compound & space group & system & functional & remark & result & lab value \\
\hline
Ti2N2O & No. 36 & - & DFT (PBEsol) & - & lowest ω_opt(Γ) (< 0 if imaginary) 106.3 cm⁻¹ & - \\
LaScO3 & No. 156 & - & revPBE & - & hole eff. mass (directional harmonic avg.) 2.056 mₑ & - \\
WV3SeTe7 & No. 6 & biaxial ε_∥ = +1%, (001) plane & DFT-LDA & - & density of states within about 0.4 eV of the Fermi energy 0.693 states/eV per atom & - \\
Co4Hf4Si7 & No. 139 & - & DFT (PBE) & - & length of lattice vector a 12.86 Å; unit-cell edge length c 5.043 Å; density 9.135 g/cm^3; ⟨d_NN⟩ 2.469 Å; shortest bond length from Si to its first coordination sphere 2.358 Å; longest Si bond length in the first coordination shell 2.819 Å & a = 12.73, c = 5.02 Å (Co4Zr4Ge7 type) \\
Fe2Se3O9 & No. 176 & +3% [0001] uniaxial strain & CHGNet 0.3.0 (machine-learned potential) & not the ground state & cell volume per atom 15.8 Å³/atom & unstrained Fe2Se3O9 (P63/m): volume 14.04 Å³/atom (293 K, diffraction) \\
SbAlO3 & P4mm & at 1 GPa & rev-vdW-DF2 & - & calculated smallest direct gap 2.020 eV & - \\
GaN & P63/mmc & - & LAK & - & energy relative to wurtzite 660.6 meV per atom & - \\
Cd3SSeTe & No. 156 & - & PET-OMAD-S (machine-learned potential) & - & cell volume per atom 28.9 Å³/atom & - \\
ScCuOS & No. 25 & - & PBE0 & - & calculated energy gap 1.95 eV & - \\
Ta2NbC3 & No. 174 & - & revPBE & - & density of states within about 0.2 eV of the Fermi energy 0.678 states/eV per atom & - \\
MgTa2O6 & P42/mnm & +1.6% uniaxial strain along [001], other dimensions held & DFT (PBEsol) & - & calculated energy gap 2.84 eV & MgTa2O6 (P42/mnm): optical gap 4.28 eV (at an unstated temperature, from the absorption edge in transmission, on a single crystal) \\
VW2Ge3Si3 & Cm & -4.5% biaxial strain in the (001) plane & PET-MAD-S 1.6 (machine-learned potential) & - & cell volume per atom 12.9 Å³/atom & - \\
HfZrTiN3 & P3m1 & - & MACE-MPA-0 (machine-learned potential) & - & cell volume per atom 11.2 Å³/atom & - \\
InAl2As3 & No. 119 & in the InAl2Sb3 lattice & HSE06 hybrid DFT & - & calculated smallest direct gap 0.170 eV & - \\
C14 ZrMn2 & - & - & DFT (PBE) & doubtful: it includes the strain energy of another functional's geometry & ΔE_f -0.15 eV atom⁻¹ & formation enthalpy -66.6 kJ/mol (high-temperature drop calorimetry) \\
K2CdZnAs2 & P-6m2 & - & WC & - & ΔE_f -0.40 eV atom⁻¹ & - \\
Na2AuSn & No. 216 & - & DFT (PBEsol) & - & ΔE_f -0.27 eV atom⁻¹ & - \\
TlCaLaMoO6 & F-43m & - & DFT (PBE) & - & cell volume per atom 14.5 Å³/atom & - \\
Sr3Al3Si2TaO14 & P321 & - & SevenNet-l3i5+D3(BJ) (machine-learned potential) & - & C44 59.15 GPa; Poisson's ratio from the Hill-averaged bulk and shear moduli 0.286; longitudinal sound speed in the polycrystalline material 6.179 km s⁻¹; shear sound speed (polycrystalline) 3.384 km s⁻¹; elastic Debye temperature θ_D 479.3 K & - \\
Sr2HfMnO6 & No. 123 & -1% [001] uniaxial strain & DFT (PBEsol) & not the ground state & maximum site-projected spin moment 2.780 μB & - \\
M-YTaO4 & No. 15 & - & MACE-MPA-0+D3(BJ) (machine-learned potential) & - & energy difference ΔE with respect to the C2/m phase -98.36 meV per atom & - \\
TiNbO4 & No. 119 & +3.38% [100]/[001] shear strain & DFT (PBEsol) & - & magnetic moment per atom 0.09 μ_B/atom & - \\
Li4VCO6 & No. 5 & - & PBE0 & - & calculated energy gap 4.09 eV & - \\
Si2CGe & Pm & - & DFT (PBEsol) & - & length of lattice vector a 5.854 Å; b-axis length 3.581 Å; unit-cell edge length c 6.033 Å; density 3.698 g/cm^3; ⟨d_NN⟩ 2.039 Å; conventional unit-cell parameter β 90.60 degrees & - \\
MnC2O6 & No. 14 & magnetic moments reversed on every other (001) plane & PBE+D3(BJ) & - & cell volume per atom 14.0 Å³/atom & MnC2O6 (C2/c): volume 14.68 Å³/atom (diffraction) \\
MoS2 & - & 2D form & DFT (PBE) & - & calculated smallest direct gap 1.665 eV & - \\
Cd2ZrHfO6 & P4/mmm & - & DFT-LDA & doubtful & density of states within about 0.2 eV of the Fermi energy 0.079 states/eV per atom & - \\
TaW4GeSi9 & No. 107 & biaxial ε_∥ = +0.5%, (001) plane & DFT (PBE) & - & cell volume per atom 14.2 Å³/atom & - \\
Sr2PdO3 & Immm & +2% uniaxial strain along [001] & DFT (PBEsol) & without LO-TO splitting & highest-frequency Γ mode without LO–TO splitting 658 cm⁻¹ & - \\
Mg4HfSiO8 & F-43m & - & DFT-LDA & without LO-TO splitting & highest-frequency Γ mode without LO–TO splitting 863 cm⁻¹ & - \\
PtPdSi & No. 216 & -3% [001] uniaxial strain & r2SCAN meta-GGA & - & calculated energy gap 0.00 eV & - \\
SnMgSTe & No. 160 & -1.5% biaxial strain parallel to (0001), zero out-of-plane strain & rev-vdW-DF2 & - & strain energy per atom 4.347 meV per atom; average in-plane stress (tensile positive) -1.835 GPa & - \\